We ran HSE06+D3 on Sc2CF2 (space group R-3m) (+2.25% biaxial strain in the (0001) plane, other dimensions held) and found that its calculated direct gap Eg,dir is 2.555 eV, its ΔE vs. the undeformed cell is 12.33 meV atom⁻¹ and its mean in-plane stress (negative in compression) is 6.699 GPa.
When KAuO2 (space group Cmcm) (+1.5% biaxial strain in the (001) plane) is calculated with r2SCAN meta-GGA, the calculated direct gap Eg,dir is 2.353 eV.
We ran r²SCAN+SOC on rhombohedral LiLaSTe (space group R-3m) and found that its calculated direct gap Eg,dir is 2.663 eV.
We ran RS-DDH on AuIrS2 (space group R-3m) and found that its calculated direct gap Eg,dir is 2.143 eV.
We ran M06-SX on chalcopyrite MgSiP2 (space group I-42d) (+3% uniaxial strain along [100], other dimensions held) and found that its calculated direct gap Eg,dir is 1.995 eV. In experiments on unstrained MgSiP2 (I-42d), the band gap is 2.2 eV.
We ran DFT (PBEsol) on Ba2SrWO6 (space group Fm-3m) (on the lattice of Ba2CaWO6) and found that its calculated direct gap Eg,dir is 2.952 eV.
When SrAl2O4 (space group Pnma) is calculated with HSE06 hybrid DFT, the calculated direct gap Eg,dir is 6.271 eV. Measurements on SrAl2O4 (P21) find a band gap of 6.5 eV.
When zinc-blende beryllium oxide is calculated with HSE06 hybrid DFT, the calculated direct gap Eg,dir is 9.531 eV. When BeO (wurtzite, P63mc) is measured, the band gap is 10.5 eV (approximate value).
When Cd4S3Se (space group I4/mmm) is calculated with r²SCAN-L, the calculated direct gap Eg,dir is 1.145 eV.
When 3C-silicon carbide is calculated with DD-PBE0, the calculated direct gap Eg,dir is 5.719 eV. In the lab, SiC (F-43m) shows a smallest direct gap of 6.0 eV (3C, 298 K).
We ran HSE06 hybrid DFT on monoclinic Sc2S3 (scandium(III) sulfide) (space group C2/c) and found that its calculated direct gap Eg,dir is 2.096 eV. Measurements on Sc2S3 (Fddd) find a band gap of 2.8 eV.
When tetragonal ZnCu2I4 (space group I-42m) (+1% uniaxial deformation along [100]) is calculated with GW (G₀W₀@r²SCAN), the calculated direct gap Eg,dir is 2.878 eV. Experiment gives ZnCu2I4 (I-42m) a band gap of 3.1 eV (film, optical absorption).